First-principles data

## GaAl₃As₄ in R3m
PBEsol results
cell volume per atom: 23 A^3/atom

## KLaHf2O6 in Amm2
r2SCAN+rVV10 results
theoretical direct band gap: 4.266 eV

## WMoO₆ in P42₁2
PBE results
electron band mass: 0.20 m0

## Sn6SSe3Te2 in C2/m, +2.4% biaxial strain in the (001) plane
PBEsol results
total energy per atom referenced to zero strain: 7.761 meV/atom
average in-plane stress (tensile positive): 1.822 GPa

## TaSbO5 in I4mm
PBE results
cell volume per atom: 19 A^3/atom

## Al4Se3S in Cm
r2SCAN+rVV10 results
theoretical E_g: 1.5 eV

## MnFeNi6 in P4/mmm
PET-OMat-S (machine-learned potential) results
single-crystal elastic constant C44: 134.3 GPa
Poisson's ratio from the Hill-averaged bulk and shear moduli: 0.268
longitudinal sound velocity v_l (polycrystalline): 5.844 km/s
transverse acoustic velocity v_T in polycrystalline form: 3.289 km/s
elastic Debye temperature θ_D: 487.7 K

## Bi₂RuAlO₆ in P4/mmm
PBEsol+U results
cell volume per atom: 11 A^3/atom

## tantalum monocarbide in P6₃mc, started as P63mc (form 1)
PET-OMAD-S (machine-learned potential) results
cell volume per atom: 14 A^3/atom
observed: TaC (Fm-3m): volume = 11.04 Å³/atom (diffraction)

## La₂CoCuSb₄ in P-4m2, -1.5% biaxial strain in the (001) plane
PBEsol results
cell volume per atom: 24 A^3/atom

## hcp Ag in P63/mmc
EAM (force field) results
lowest zone-center optical phonon frequency (negative if imaginary): 64.05 cm⁻¹

## TaNbP2O10 in Pm
PBEsol+U results
theoretical direct band gap: 1.990 eV

## Mg₂Zn₂S₃Se in Amm2, -1% biaxial strain in the (100) plane
optB88-vdW results
electron band mass: 0.19 m0

## KGeAsCl₂ in P-6m2
LDA results
remark: doubtful: it includes the strain energy of another functional's geometry
formation energy from the elements: -0.8 eV/atom

## MgZn₂O₃ in Imm2, +2% uniaxial strain along [010]
PBE results
theoretical direct band gap: 1.408 eV
observed: MgZn2O3 (alloy, P63mc): band gap = 3.99 eV (film, optical transmission)

## SnSSe, sheet, +1.2% uniaxial strain along a shortest lattice vector
HSE06@PBE results
theoretical E_g: 1.6 eV

## scandium tantalate in Cmc2₁
PBE results
remark: doubtful
orientationally averaged effective hole mass (harmonic average): 1.465 m0

## tetradymite-type Sb₂SeTe₂ in R-3m, +1% biaxial strain in the (0001) plane
MACE-MPA-0+D3(BJ) (machine-learned potential) results
total energy per atom referenced to zero strain: 0.983 meV/atom
average in-plane stress (tensile positive): 0.519 GPa

## magnesium orthogermanate in P-3m1, +1% biaxial strain in the (0001) plane
PBE results
total energy per atom referenced to zero strain: 1.220 meV/atom
average in-plane stress (tensile positive): 2.027 GPa

## HfTiN in Cmmm, -1.5% uniaxial strain along [100], other dimensions held
optB88-vdW results
DOS within ~0.2 eV of E_F: 0.457 states/eV per atom
total energy per atom referenced to zero strain: 3.590 meV/atom
applied uniaxial stress (σ > 0 for tension): -5.658 GPa

## Ge₂As₂Te₅ in P-3m1, P-3m1 order with 43% unlike pairs
PBEsol results
DOS within ~0.4 eV of E_F: 0.173 states/eV per atom

## IrCo in R-3m
r2SCAN results
DOS within ~0.4 eV of E_F: 1.114 states/eV per atom
maximum site-projected spin moment: 2.003 μ_B

## cubic calcium zirconium oxide
PBEsol results
remark: doubtful
orientationally averaged effective hole mass (harmonic average): 1.256 m0

## InGaY₂N₄ in P-42m, +1.5% biaxial strain in the (100) plane, other dimensions held
PBE results
total energy per atom referenced to zero strain: 5.406 meV/atom
average in-plane stress (tensile positive): 3.564 GPa